| Crystal | Symmetry | System | Method | Average volume per atom [Å^3/atom] | observed |
|---|---|---|---|---|---|
| Pb$_3$STe$_2$ | I4/mmm | I4/mmm order | PBEsol | 31 | - |
| Pb2SSe | P4/mmm | - | PET-OMAD-S (machine-learned potential) | 27 | - |
| PtCuAl$_4$ | P4/mmm | - | PBEsol | 17 | - |
| Ga$_5$AlSb$_6$ | Cm | - | PET-OMat-S+D3(BJ) (machine-learned potential) | 29 | - |
| r-BN | R3m | - | rev-vdW-DF2 | 9 | BN (F-43m): volume = 5.91 Å³/atom (diffraction) |
| AlBN$_2$ | R3m | +1% uniaxial strain along [0001] | LDA | 8 | - |
| Pb$_3$HfSn$_2$O$_9$ | P4/mmm | - | PBE | 14 | - |
| CoCu | P$\bar{6}$m2 | +1.6% uniaxial strain along [11-20] | PBEsol | 11 | - |
| 3R-WSe2 | R3m | at 2 GPa | PBE+D3(BJ) | 19 | WSe2 (P63/mmc) at ambient pressure: volume = 20.26 Å³/atom (diffraction) |
| ordered In$_{0.5}$Ga$_{0.5}$N | Cm | - | GFN1-xTB (tight binding) | 15 | - |
| CsCl-type LiHg | - | -1.5% uniaxial strain along [110] | PBEsol | 17 | unstrained LiHg (Pm-3m): volume = 17.76 Å³/atom (diffraction) |
| Li$_5$Sb | R32 | - | PET-MAD-S 1.6 (machine-learned potential) | 18 | - |
| Ge3Si | P-6m2 | -2% uniaxial strain along [0001] | PBE | 23 | - |
| ordered In$_{0.5}$Ga$_{0.5}$P | Pmn2$_1$ | - | GFN1-xTB (tight binding) | 24 | - |
| ordered In$_{0.5}$Al$_{0.5}$B$_2$Sb$_3$ | Cm | - | PET-OMAD-S (machine-learned potential) | 22 | - |
| Ni4SiGe3 | Pm | - | PET-OMat-S (machine-learned potential) | 13 | - |
| In$_6$AsSb$_5$ | P3m1 | - | r²SCAN | 34 | - |
| KNbO$_3$ | P4mm | +1% uniaxial strain along [100] | PET-OMat-S (machine-learned potential) | 14 | unstrained KNbO3 (P4mm): volume = 12.98 Å³/atom (diffraction) |
| Nb5MoC3N3 | P3m1 | -0.75% biaxial strain in the (0001) plane | PBE | 11 | - |
| FePtNi | P3m1 | - | PBE | 13 | - |
| Be2Ir4GaAl | R-3m | +0.8% biaxial strain in the (0001) plane | PBEsol | 12 | - |
| ordered ScTa$_{0.5}$Nb$_{0.5}$N$_2$ | P3m1 | at 2.5 GPa | PET-MAD-S 1.6 (machine-learned potential) | 11 | - |
| ordered Na$_{0.5}$K$_{1.5}$S | Fd$\bar{3}$m | - | LDA | 28 | - |
| Sc$_2$InGa$_3$N$_6$ | Pm | +1.5% biaxial strain in the (010) plane | PBEsol | 11 | - |